Q: What does PBE give for CaCd (Pm-3m) (on the lattice of SrCd)?
A: The bulk modulus is 14 GPa.

Task: estimate the PET-OMAD-S (machine-learned potential) result for CsBiSe2 (R-3m).
Answer: bulk modulus 31 GPa

Q: What does PET-OMAD-S (machine-learned potential) give for fluorite-type strontium dibromide?
A: The bulk modulus is 30 GPa.

Task: estimate the PBEsol result for rocksalt barium sulphide.
Answer: bulk modulus 46 GPa
Measurements on it find a bulk modulus of 55.1 GPa (diamond-anvil powder XRD).

Q: What does PBEsol give for rocksalt caesium fluoride (Fm-3m)?
A: The bulk modulus is 26 GPa.
When it is measured, the bulk modulus is 23.5 GPa (NaCl structure, 298 K, adiabatic).

Q: What does PBE give for B4PN3 (P-43m)?
A: The bulk modulus is 278 GPa.

Task: estimate the PBEsol result for CdCuSi (P6_3/mmc).
Answer: bulk modulus 90 GPa

Q: What does PBEsol give for wurtzite zinc(II) sulfide (+2.25% biaxial strain in the (0001) plane)?
A: The bulk modulus is 69 GPa.
Measurements on unstrained ZnS (P63mc) find a bulk modulus of 76 GPa (single crystal).

Q: What does PBEsol give for AlB2-type zirconium boride (P6/mmm) (at 2.5 GPa)?
A: The bulk modulus is 260 GPa.
Experimentally, ZrB2 (P6/mmm) at ambient pressure has a bulk modulus of 240.1 GPa (single crystal, 300 K, rectangular parallelepiped resonance).

Task: estimate the PET-OMAD-S (machine-learned potential) result for HgCdS2 (R3m).
Answer: bulk modulus 60 GPa

Q: What does PET-MAD-S 1.6 (machine-learned potential) give for TiTaAl2 (P4/mmm)?
A: The bulk modulus is 128 GPa.

Task: estimate the PET-OMAD-S (machine-learned potential) result for IrO2 (P42/mnm) (at 12 GPa).
Answer: bulk modulus 338 GPa

Task: estimate the PET-OMat-S (machine-learned potential) result for Cd2ZnSeTe2 (I-4m2).
Answer: bulk modulus 39 GPa

Task: estimate the PET-OMAD-S (machine-learned potential) result for Ta3NbRu4Sb4 (P-43m).
Answer: bulk modulus 185 GPa

Q: What does PET-OMAD-S (machine-learned potential) give for SrIr2 (Fd-3m)?
A: The bulk modulus is 157 GPa.
Experiment gives it a bulk modulus of 148.7 GPa (cubic Laves phase C15 (MgCu2 type)).

Task: estimate the PBEsol result for chalcopyrite GaAlAs2 (I-42d).
Answer: bulk modulus 71 GPa

Q: What does EAM (force field) give for Al3Pb (Pm-3m)?
A: The bulk modulus is 56 GPa.

Q: What does SevenNet-0 (machine-learned potential) give for TaAgCuAl (P4mm) (remark: doubtful: it relaxed to a cell whose proportions differ from the given one's by over 8%)?
A: The bulk modulus is 158 GPa.

Q: What does PET-OMAD-S (machine-learned potential) give for Y3ScNi4Bi4 (P-43m)?
A: The bulk modulus is 86 GPa.

Task: estimate the PBEsol result for Li2BrCl (P4/mmm).
Answer: bulk modulus 32 GPa

Q: What does PET-OMat-S (machine-learned potential) give for Al4As3P (P-43m)?
A: The bulk modulus is 71 GPa.

Task: estimate the EAM (force field) result for AlTi (P6_3/mmc).
Answer: bulk modulus 57 GPa
Experiment gives AlTi (γ, P4/mmm) a bulk modulus of 110 GPa (298 K).

Task: estimate the vdW-DF-cx result for Zn4TeSe3 (P-43m).
Answer: bulk modulus 59 GPa

Q: What does PBEsol give for Sc4Se3N (Pm-3m)?
A: The bulk modulus is 107 GPa.

Q: What does PBEsol give for RbYS2 (R-3m) (-3% biaxial strain in the (0001) plane)?
A: The bulk modulus is 54 GPa.

Task: estimate the PBEsol result for tripotassium antimonide (P6_3/mmc).
Answer: bulk modulus 13 GPa

Task: estimate the r2SCAN result for NbTiMo2 (Fm-3m).
Answer: bulk modulus 201 GPa

Q: What does MACE-MPA-0 (machine-learned potential) give for BeCdSSe (P3m1)?
A: The bulk modulus is 58 GPa.

Q: What does PET-OMAD-S (machine-learned potential) give for TiWAlC (P-6m2)?
A: The bulk modulus is 169 GPa.

Task: estimate the PBEsol result for RuRh2Al3 (P-3m1).
Answer: bulk modulus 218 GPa

Task: estimate the r2SCAN result for ZrTi3N2 (Amm2).
Answer: bulk modulus 205 GPa

Task: estimate the PET-OMat-S (machine-learned potential) result for Cd2HgSSe2 (I-4m2).
Answer: bulk modulus 45 GPa